Simulation summary

| formula | space group | case | experiment | method | remark | result |
|---|---|---|---|---|---|---|
| hcp Co | #194 | - | - | r²SCAN | doubtful: the result may have an error that comes from the set-up or the analysis | lowest Γ-point phonon frequency excluding acoustic modes (imaginary reported as negative) -261.4 cm^-1 |
| WMo3O12 | #6 | (001) biaxial strain, ε = +2.4% | - | rVV10 | without LO-TO splitting | highest Γ-point phonon frequency 1002 cm^-1 |
| cubic LaAlO3 | Pm-3m | +1.6% uniaxial strain along [111] | unstrained LaAlO3 (cubic, Pm-3m): a = 3.792 Å (cubic cell); unstrained LaAlO3 (perovskite, R-3c): density = 6.532 g/cm³ (from unit-cell volume) | r²SCAN | - | lattice constant a 3.797 Å; density 6.490 g/cc; ⟨dNN⟩ 2.052 Å; shortest bond length from Al to its first coordination sphere 1.898 Å; first-shell Al bond distance (max.) 1.898 Å; mean strain normal to the load axis -0.287 % |
| epsilon-InSe | - | (0001) biaxial strain, ε = +1.5% | unstrained InSe (P-6m2): band gap = 1.31 eV (4 K, near-band-edge photoluminescence peak) | r²SCAN+rVV10 | - | calculated energy gap 0.41 eV |
| SiPCl | #46 | - | - | HSE | - | calculated min. direct gap 2.324 eV |
| HfC | #160 | - | - | GGA-PBEsol | - | atomic volume 15.4 Å3/atom |
| In3GaN4 | #156 | +3.6% biaxial (10-10) strain at constant perpendicular cell length | - | GFN1-xTB (tight binding) | - | ΔE vs. the undeformed cell 23.12 meV/atom; mean biaxial stress (tension positive) 5.897 GPa |
| cinnabar HgTe | - | - | HgTe (F-43m): shear modulus = 14.6 GPa (290 K, Hill average from single-crystal stiffnesses), Young's modulus = 39.4 GPa (290 K, Hill average from single-crystal stiffnesses) | DFT-LDA | doubtful: it relaxed to a cell whose proportions differ from the given one's by over 8% | shear modulus (VRH average) 17.18 GPa; Hill-averaged Young's modulus 20.91 GPa; C11 26.00 GPa; C12 -24.34 GPa; C13 1.33 GPa; C33 54.26 GPa |
| TiAu | Pmma | at 9 GPa | TiAu (orthorhombic Pmma) at ambient pressure: ordered moment = 0.15 μB (for Ti, neutron diffraction) | SCAN | - | density of states N(E) averaged over approximately EF ± 0.4 eV 0.652 states/eV per atom; spin polarization around the Fermi energy 28.97 %; largest on-site spin moment 0.752 Bohr magnetons |
| Ti2Ta3N5 | R-3m | at 20 GPa | - | MACE-MPA-0 (machine-learned potential) | - | atomic volume 9.6 Å3/atom |
| zinc-blende TaN | #216 | - | - | r²SCAN | without LO-TO splitting | highest Γ-point phonon frequency 365 cm^-1 |
| Zr2Ti3N5 | C2/m | +2.4% uniaxial strain along [001] | - | SevenNet-l3i5 (machine-learned potential) | - | atomic volume 10.8 Å3/atom |
| Cs2Pb2Cl3Br3 | #115 | - | CsPbBr1.5Cl1.5 (alloy, Pnma): band gap = 2.72 eV | HSE | - | calculated min. direct gap 2.736 eV |
| PbSnSbH | Amm2 | on the lattice of PbSnSbF | - | DFT-LDA | - | calculated energy gap 0.00 eV |
| SnSeTe | - | nanosheet, +1.2% in-plane biaxial strain | - | r²SCAN | doubtful | ionization potential (IP) 5.47 eV |
| AuGaO2 | #160 | - | - | DFT-LDA | doubtful: it includes the strain energy of another functional's geometry | formation energy from the elements -0.82 eV per atom |
| rock-salt NbC | Fm-3m | at 1.5 GPa | - | GGA-PBEsol | - | density of states N(E) averaged over approximately EF ± 0.2 eV 0.357 states/eV per atom; average band velocity magnitude at EF 8.212 10⁵ m/s; Drude plasma energy ħω_p averaged over directions 7.622 eV; directionally averaged resistivity–mean free path product 7.024 10⁻¹⁶ Ω m² |
| Co3Al | #71 | - | - | BLYP | - | formation energy from the elements -0.21 eV per atom |
| PbSiSe2Te | - | nanosheet | - | DFT-LDA | - | density of states N(E) averaged over approximately EF ± 0.2 eV 0.377 states/eV per atom |
| La2AuZn | #123 | (001) biaxial strain, ε = +1.6% | - | GGA-PBE | - | εzz (z normal to the (001) plane) -1.678 % |
| CrMn2GaN | #123 | - | - | GGA-PBE | - | formation energy from the elements -0.30 eV per atom |
| PtNi5 | #10 | uniaxial [010] strain of +0.75% | - | GGA-PBE | - | density of states N(E) averaged over approximately EF ± 0.2 eV 1.666 states/eV per atom; spin polarization around the Fermi energy -74.56 %; largest on-site spin moment 0.716 Bohr magnetons; ΔE vs. the undeformed cell 0.382 meV/atom; uniaxial tensile stress (negative in compression) 1.623 GPa |
| Sr2TiRuO6 | #127 | +2% biaxial (001) strain at constant perpendicular cell length | - | GGA-PBE | - | density of states N(E) averaged over approximately EF ± 0.4 eV 0.264 states/eV per atom; spin polarization around the Fermi energy -40.62 %; largest on-site spin moment 1.367 Bohr magnetons; ΔE vs. the undeformed cell 10.36 meV/atom; mean biaxial stress (tension positive) 6.816 GPa |
| HfNbTi2Si4 | #47 | - | - | PET-OMat-S (machine-learned potential) | - | atomic volume 15.8 Å3/atom |
| Zr3TeSe3S2 | #146 | - | - | GGA-PBEsol | - | formation energy from the elements -1.34 eV per atom |
| In2GaAlO6 | #146 | - | - | SevenNet-0 (machine-learned potential) | - | formation energy from the elements -1.96 eV per atom |
| K2SrNiN6O12 | #202 | P = 1.5 GPa | K2SrNiN6O12 (Fm-3) at ambient pressure: a = 10.49 Å | r²SCAN | - | lattice constant a 10.31 Å; density 3.033 g/cc; ⟨dNN⟩ 1.514 Å; shortest bond length from K to its first coordination sphere 2.987 Å; first-shell K bond distance (max.) 2.987 Å; volumetric change -3.312 % |
| RbSr2AsI2 | P-6m2 | - | - | GGA-PBE | doubtful: it includes the strain energy of another functional's geometry | formation energy from the elements -1.42 eV per atom |
| SnGeSi2O8 | #10 | (001) biaxial strain, ε = -1.2% | - | HSE06@PBE | - | calculated min. direct gap 4.208 eV |
| Sc4Al3N7 | #160 | - | - | r²SCAN | - | mh* (harmonic average over directions) 0.456 m0; relative energy taking the R-3m atomic ordering with 29% unlike-species pairs as zero 0.191 meV/atom |
| Sr3HfTi2O9 | #123 | uniaxial [001] strain of -2.4% | - | r²SCAN | - | mean strain normal to the load axis 0.523 % |
| MnPtAs | #131 | - | - | rev-vdW-DF2 | - | magnetic moment 1.45 μ_B/atom |